{"compound": "ZrIrCoAl", "space_group": "F-43m", "method": "PET-OMat-S (machine-learned potential)", "remark": "without LO-TO splitting", "highest zone-center phonon frequency [cm-1]": 272}
{"compound": "YNbSe4", "space_group": "C2/c", "method": "GGA-PBEsol", "formation energy [eV/atom]": -1.11}
{"compound": "orthorhombic Be₄ZrTi intermetallic", "space_group": "Immm", "system": "ε_biax = +0.5% in the (001) plane", "method": "r²SCAN", "remark": "without LO-TO splitting", "highest zone-center phonon frequency [cm-1]": 637}
{"compound": "tetragonal Al₃BN₂P₂", "space_group": "P4̄m2", "system": "ε_biax = +1.6% in the (001) plane", "method": "optB88-vdW", "energy relative to the unstrained cell [meV/atom]": 4.555, "mean in-plane stress, positive in tension [GPa]": 3.480}
{"compound": "tetragonal Fe₄Pd₅ intermetallic", "space_group": "I4/mmm", "method": "EAM (force field)", "remark": "without LO-TO splitting", "highest zone-center phonon frequency [cm-1]": 245}
{"compound": "BeHg3S4", "space_group": "I-42m", "method": "HSE", "computed smallest direct gap [eV]": 1.387}
{"compound": "rhombohedral In₂Ga₂AlSb₅ (indium gallium aluminum antimonide)", "space_group": "R3m", "method": "GGA-PBEsol", "lowest optical phonon at the zone centre (negative if imaginary) [cm⁻¹]": 26.62}
{"compound": "cubic CsRbAuI (cesium rubidium gold iodide)", "space_group": "F4̄3m", "method": "GGA-PBEsol", "static dielectric constant": 8.8}
{"compound": "rhombohedral Sn₂AlTaO₆ (tin aluminum tantalum oxide)", "space_group": "R3̄", "method": "GGA-PBEsol", "elastic constant C13 [GPa]": 91.93, "elastic constant C33 [GPa]": 288.2, "elastic constant C44 [GPa]": 64.81, "Poisson's ratio (Hill average)": 0.320, "longitudinal speed of sound in a polycrystal [km/s]": 5.647, "transverse speed of sound in a polycrystal [km/s]": 2.904}
{"compound": "monoclinic BaSeI", "space_group": "C2/m", "method": "BLYP+D3", "volume [Å³/atom]": 39.3}
{"compound": "Zn2PbSeS3", "space_group": "Cm", "method": "DFT-LDA", "volume [Å³/atom]": 22.1}
{"compound": "trigonal SrBi₂O₆ (strontium bismuth oxide)", "space_group": "P3̄1m", "method": "WC", "computed smallest direct gap [eV]": 1.602}
{"compound": "tetragonal MgIn₂SnN₄ (magnesium indium tin nitride)", "space_group": "I4̄2m", "system": "at the lattice parameters of MgGa₂SnN₄", "method": "r²SCAN", "remark": "doubtful", "static dielectric constant": 9.2}
{"compound": "Ca2Zn3STe4", "space_group": "R3m", "method": "RS-DDH", "computed band gap [eV]": 2.22}
{"compound": "hexagonal zinc telluride", "space_group": "P6₄22", "system": "+6.75% shear, axes [0001] and [11̄00]", "experiment": "unstrained ZnTe (zinc blende, F-43m): highest zone-centre phonon = 177 cm⁻¹ (single crystal, 300 K, off-resonance Raman)", "method": "HSE", "remark": "without LO-TO splitting", "highest zone-center phonon frequency [cm-1]": 206}
{"compound": "tetragonal Mg₂OS", "space_group": "I4̄2d", "method": "DFT-LDA", "formation energy [eV/atom]": -2.18}
{"compound": "triclinic Na₃LiH₄Se₄", "space_group": "P1", "method": "HSE", "computed band gap [eV]": 3.77}
{"compound": "tetragonal LaTaN₂S", "space_group": "P4mm", "method": "HSE", "computed band gap [eV]": 1.61}
{"compound": "hexagonal W₂AlC (tungsten aluminum carbide)", "space_group": "P6₃/mmc", "method": "mBEEF", "volume [Å³/atom]": 12.9}
{"compound": "monoclinic BaCrSO", "space_group": "P2₁/m", "method": "GGA-PBEsol", "formation energy [eV/atom]": -1.66}
{"compound": "rhombohedral SrBi₂HfO₆ (strontium bismuth hafnium oxide)", "space_group": "R3", "system": "P = 6 GPa", "method": "HSE", "change in volume [%]": -8.669}
{"compound": "rhombohedral BaNiCu₂ intermetallic", "space_group": "R3̄m", "method": "HSE12s+SOC", "computed band gap [eV]": 0.00}
{"compound": "orthorhombic KLa₂F₇ (potassium lanthanum fluoride)", "space_group": "Cmmm", "method": "r²SCAN", "remark": "without LO-TO splitting", "highest zone-center phonon frequency [cm-1]": 470}
{"compound": "rhombohedral Cs₂K₂BeAs₂ (cesium potassium beryllium arsenide)", "space_group": "R3̄m", "method": "GGA-PBEsol", "remark": "doubtful", "static dielectric constant": 9.0}
{"compound": "tetragonal yttrium niobate", "space_group": "I4₁/amd", "system": "+1.5% shear, axes [100] and [001]", "method": "GGA-PBEsol", "energy relative to the unstrained cell [meV/atom]": 0.307, "shear stress [GPa]": 0.455}
{"compound": "BaLaTeS", "space_group": "C2/m", "method": "r²SCAN", "formation energy [eV/atom]": -2.13}
{"compound": "Cs2ZnF4", "space_group": "I4/mmm", "method": "LAK", "remark": "doubtful: it includes the strain energy of another functional's geometry", "formation energy [eV/atom]": -2.97}
{"compound": "Ga6P3As2Sb", "space_group": "Pmm2", "method": "r²SCAN", "mean electron effective mass [m_e]": 0.10}
{"compound": "trigonal In₄Ga₂As₃Sb₃", "space_group": "P3m1", "method": "PET-MAD-S 1.6 (machine-learned potential)", "formation energy [eV/atom]": -0.25}
{"compound": "rhombohedral Ti₃Mo₂ intermetallic", "space_group": "R3̄m", "method": "GGA-PBEsol", "phonon-limited resistivity at 300 K [μΩ cm]": 46.7}
{"compound": "rhombohedral rubidium hexafluorobromate", "space_group": "R3̄m", "system": "ε_biax = +1.5% in the (101̄0) plane", "experiment": "unstrained RbBrF6 (R-3): highest zone-centre phonon = 564 cm⁻¹ (powder, Raman spectroscopy at room temperature)", "method": "GGA-PBEsol", "remark": "without LO-TO splitting", "highest zone-center phonon frequency [cm-1]": 555}
{"compound": "monoclinic RbAsS₂", "space_group": "Cc", "system": "ε_biax = +1% in the (010) plane", "method": "GGA-PBEsol", "volume [Å³/atom]": 31.9}